DFT results

[HSE06] Ba4MgS5 (space group R-3m): calculated min. direct gap = 3.308 eV, reciprocal of the direction-averaged inverse hole effective mass = 0.780 m0, VRH shear modulus G = 19.77 GPa, modulus of elasticity (Hill average) = 52.17 GPa, single-crystal elastic constant C11 = 65.12 GPa, single-crystal elastic constant C12 = 42.07 GPa
[MS-PBEl] Pb3SiGe4 (space group Amm2): density of states within about 0.2 eV of the Fermi energy = 0.150 states/eV per atom
[HSE06+BSE] Rb2HfF6 (space group Fm-3m): lowest direct exciton binding energy = 2.942 eV, optical gap (lowest bright exciton) = 6.402 eV, real part of the complex refractive index at 589 nm with excitonic effects = 1.476
[PET-OMat-S (machine-learned potential)] SrLuCo4Ge4 (space group Cmmm): VRH shear modulus G = 60.58 GPa, modulus of elasticity (Hill average) = 152.5 GPa, highest Γ-point phonon frequency of the simulation cell = 289.6 cm^-1, formation energy referenced to the I4/mmm phases of LuCo2Ge2 and SrCo2Ge2 = 26.72 meV/atom, Poisson's ratio (Voigt–Reuss–Hill average) = 0.259, longitudinal wave speed cL in a polycrystal = 4.828 km s⁻¹
[PBEsol] Al3AsSb2 (space group I-4m2) (remark: without LO-TO splitting): ω_max(Γ) = 350 cm^-1
[PBEsol+DMFT] TiCuAl3 (space group I4mm): calculated E_gap = 0.0 eV
[PET-OMAD-S (machine-learned potential)] MgZrPdAg (space group F-43m): longitudinal wave speed cL in a polycrystal = 4.495 km s⁻¹, shear sound speed (polycrystalline) = 2.101 km s⁻¹, θD from the mean sound velocity = 270.4 K
[r2SCAN] Zn3Ga5 (space group R-3m): density of states within about 0.2 eV of the Fermi energy = 0.309 states/eV per atom
[PBEsol] Si-III (remark: without LO-TO splitting): ω_max(Γ) = 458 cm^-1 [lab value: Si (diamond cubic, Fd-3m): highest zone-centre phonon = 520 cm⁻¹ (single crystal, micro-Raman)]
[vdW-DF2] Cd4SnSb (space group P4/mmm): formation enthalpy = 0.0 eV atom⁻¹
[HSE06] Ag2HgGeSe2Te2 (space group Fmm2), at the lattice parameters of Ag2HgSnSe2Te2: calculated E_gap = 0.2 eV
[LDA] RbVCl3 (space group P63/mmc) (remark: not the ground state; without LO-TO splitting): ω_max(Γ) = 359 cm^-1
[LDA] NaYOsH6 (space group F-43m), under 8 GPa pressure: average ε∞ = 5.614, isotropically averaged refractive index n(λ → ∞) = 2.369, birefringence (ne − no) = 0.000
[r²SCAN+SOC] SrPdIn (space group P-6m2): mean atomic volume = 27 Å3/atom
[PBEsol] HgZnSSe (space group R3m) (remark: without LO-TO splitting): ω_max(Γ) = 295 cm^-1
[HSE06] Cu2Ga3 (space group P-3m1) (remark: without LO-TO splitting): ω_max(Γ) = 223 cm^-1
[r²SCAN+SOC] NbAu (space group Pmma): density of states within about 0.2 eV of the Fermi energy = 0.699 states/eV per atom
[HSE06] Ti3Co2Ga (space group P4/mmm) (remark: without LO-TO splitting): ω_max(Γ) = 320 cm^-1
[r2SCAN] BaRh2B2 (space group I4/mmm): mean atomic volume = 17 Å3/atom [lab value: volume = 17.24 Å³/atom (diffraction)]
[WC] Y4In2O9 (space group Cm) (remark: doubtful: it includes the strain energy of another functional's geometry): formation enthalpy = -3.1 eV atom⁻¹
[HSE06] HgAlTeBr (space group P3m1): calculated E_gap = 2.9 eV
[HSE06] PbHgS2 (space group Pmn21), under 1 GPa pressure: calculated E_gap = 0.7 eV
[BEEF-vdW] K5PS (space group P4/mmm): calculated min. direct gap = 0.518 eV
[HSE06] TlInSe2O6F2 (space group Pm) (remark: doubtful: the cell and its end members may not have kept one structure): formation energy referenced to the P21/m phases of InSeO3F and TlSeO3F = 6.539 meV/atom